DFT results

DD-PBE0 gives Mg2OS (Pmmn) (-0.8% (001) biaxial strain) a calculated direct gap Eg,dir of 4.875 eV.

PET-OMat-S (machine-learned potential) predicts that KNaBaSn (F-43m) (remark: without LO-TO splitting) has an ω_max(Γ) of 129 cm-1.

LDA gives Li2TlSbO4 (I-42m) (lattice parameters set to Li2TlAsO4 values) a calculated direct gap Eg,dir of 1.716 eV.

HSE predicts that PbZnSeTe (Cc) (remark: doubtful: this method may have relaxed the cell to another structure than the given one) has a calculated direct gap Eg,dir of 1.933 eV and a direction-averaged hole mass mh (harmonic mean) of 0.489 m_0.

PET-OMat-S (machine-learned potential) gives Cr3W5 (Im-3m) a formation energy from the elements of 0.1 eV/atom.

vdW-DF3-opt2 predicts that CaCdAl8O14 (C2) has a volume of 13 Å³ per atom.

r²SCAN predicts that Zr2Hf2CoIrSi4 (C222) has a net magnetic moment μ of 0.2 μ_B/atom.

HISS predicts that BiFeB2O6 (R-3) (on the lattice of YFeB2O6) has a wavenumber of the lowest-lying optical phonon at the Brillouin zone centre (negative if imaginary) of 122.8 cm-1.

HSE predicts that Zn5Si (P-62m) has a calculated VBM–CBM gap of 0.0 eV.

r²SCAN-L gives In2Ga2N3As (Pmm2) (+2.4% (010) biaxial strain) a calculated VBM–CBM gap of 0.0 eV.

HSE12s gives MgHfPtZn (F-43m) (-1.5% biaxial strain in the (001) plane) a wavenumber of the lowest-lying optical phonon at the Brillouin zone centre (negative if imaginary) of 94.68 cm-1.

GGA-PBEsol predicts that BaLaCoS4 (I4mm) has a c33 of 88.74 GPa, a c44 of 23.48 GPa, an isotropic Poisson ratio (VRH) of 0.313, a longitudinal wave velocity of the polycrystalline aggregate of 4.514 km s⁻¹, an aggregate shear-wave velocity VS of 2.353 km s⁻¹ and a ΘD (elastic) of 281.4 K.

Experiment gives unstrained SnO2 (P42/mnm) a volume of 11.91 Å³/atom (diffraction). HISS predicts that rutile tin dioxide (+0.75% (100) biaxial strain) has a volume of 12 Å³ per atom.

HSE gives TiTaMo4 (Cmmm) a formation energy from the elements of -0.2 eV/atom.

LDA gives MnReGa2Si2 (Imma) (remark: doubtful: it includes the strain energy of another functional's geometry) a mixing energy relative to ReGaSi and MnGaSi in the P4/nmm structure of 27.80 meV atom⁻¹.

As measured, Sr2PbO4 (Pbam) has a volume of 15.47 Å³/atom (diffraction). GGA-PBEsol predicts that strontium orthoplumbate (Sr2PbO4) (P2_1/m) has a volume of 18 Å³ per atom.

GGA-PBEsol predicts that SnSi6C2Ge5 (R3m) (remark: without LO-TO splitting) has an ω_max(Γ) of 730 cm-1.

r²SCAN gives Rb2P5N (Fmmm) a max. Γ phonon freq. (computed cell) of 1303 cm-1.

GGA-PBEsol predicts that double perovskite barium indium tantalate has a calculated VBM–CBM gap of 4.3 eV.

GGA-PBEsol predicts that Sr4MgTe5 (R-3m) has a formation energy from the elements of -1.5 eV/atom.

HISS+SOC gives HfTiGe4 (Amm2) a D(E) averaged from about 0.2 eV below to about 0.2 eV above EF of 0.204 states/eV per atom.

HSE predicts that LaCo2Sb2 (Fmmm) (remark: doubtful: it relaxed to a cell whose proportions differ from the given one's by over 8%) has a D(E) averaged from about 0.4 eV below to about 0.4 eV above EF of 0.339 states/eV per atom, a degree of spin polarisation around EF of -1.38 % and a maximum local spin moment of 1.938 Bohr magnetons.

GGA-PBEsol gives TaMo2Ga (P4/mmm) a D(E) averaged from about 0.2 eV below to about 0.2 eV above EF of 0.763 states/eV per atom, a mean Fermi velocity ⟨vF⟩ of 3.487 10⁵ m/s, a G_VRH of 92.60 GPa, a Young's modulus E in the Hill approximation of 244.0 GPa, a c11 of 306.6 GPa and a c12 of 180.1 GPa.

PET-OMat-S (machine-learned potential) gives GaIn4AsN4 (Cm) a formation energy from the elements of 0.0 eV/atom.